Sc2Mo3O12 [Pbcn] by DFT-r2SCAN → energy gain upon hole self-trapping 0.62 eV, hole polaron level above the VBM 1.59 eV
Tl2Ga2Se3S [C2/c] by DFT-r2SCAN → density 6.07 g/cc, E_compound − E_competing phases 0 meV atom⁻¹, cohesive energy 3.26 eV/atom
sillenite Bi12AlO20 by r²SCAN+rVV10 → density 9.40 g/cc, E_compound − E_competing phases 27 meV atom⁻¹, cohesive energy 4.23 eV/atom, electronic DOS g(E_F) 0.37 per eV per atom
NaLiSnWN4 [I-4] by r²SCAN+rVV10 → compression modulus 95 GPa
Cd2TeS(100) surface [P-4m2] by r²SCAN+rVV10 → specific surface energy 0.42 J/m2
ScMg3 [I-43m] by DFT-r2SCAN → volume 23.3 A^3/atom
Ca4PdO5 [I4/m] by r²SCAN+rVV10 → compression modulus 130 GPa
Hf3Os2Au2 [I4/mmm] by DFT-r2SCAN → compression modulus 207 GPa
Nb4AlC2 [Cmcm] by DFT-HSE06 → computed E_g 0.00 eV
RbBeP [P4/nmm] by r²SCAN+rVV10, with faces that a learned potential relaxed and DFT didn't → nanoparticle formation energy ΔE_f at a size of 5 nm, using slab models relaxed only with a machine-learned interatomic potential -0.416 eV/atom
MgZrAl2(100) surface [P4/mmm] by DFT-r2SCAN → specific surface energy 1.50 J/m2
Heusler Co2NbAl [Fm-3m] by DFT-r2SCAN → mean formation energy of a set of vacancies 2.08 eV
MgZnTe2 [P-4m2] by HSEsol → computed E_g 2.47 eV
GaV5F24 [P-1] by DFT-HSE06 → computed E_g 2.06 eV
LiBaMgGaSiN4 [I41/a] by r²SCAN+rVV10 → volume 12.3 A^3/atom
NaPd3 [P6_3/mmc] by DFT-r2SCAN (remark: the magnetic order is undecided) → largest site-resolved magnetic moment 0.19 μ_B, net magnetization 0.10 T, unsigned degree of spin polarisation at E_F 1 %, energy of the lowest non-ferromagnetic order relative to the ferromagnetic state 1 meV per magnetic atom
Ba3LaB24 [Im-3m] by DFT-r2SCAN → magnetization M 0.00 μB/atom
Lu4Al2C5 [P-1] by DFT-r2SCAN → formation enthalpy -0.50 eV/atom
V3Si [P42/n] by DFT-PBEsol → shear modulus G 62 GPa, Young's modulus (Y) 167 GPa; vs experimental value: V3Si (Pm-3n): Young's modulus 213 GPa (ultrasonic)
Na2MgRuH6 [Fm-3m] by DFT-r2SCAN → compression modulus 65 GPa
CuAs11S12Br12 [P1] by HSE06+D3 → formation enthalpy -0.25 eV/atom
Al3SbP2(201) surface [P-4m2] by r²SCAN+rVV10 (remark: may be polar) → specific surface energy 1.03 J/m2
CuGeB6(010) surface [Cmce] by DFT-r2SCAN (remark: may be polar) → specific surface energy 1.64 J/m2
TiNi5Pt5ZnAl8(120) surface [I-4] by RPBE → C adsorption energy (RPBE) 2.70 eV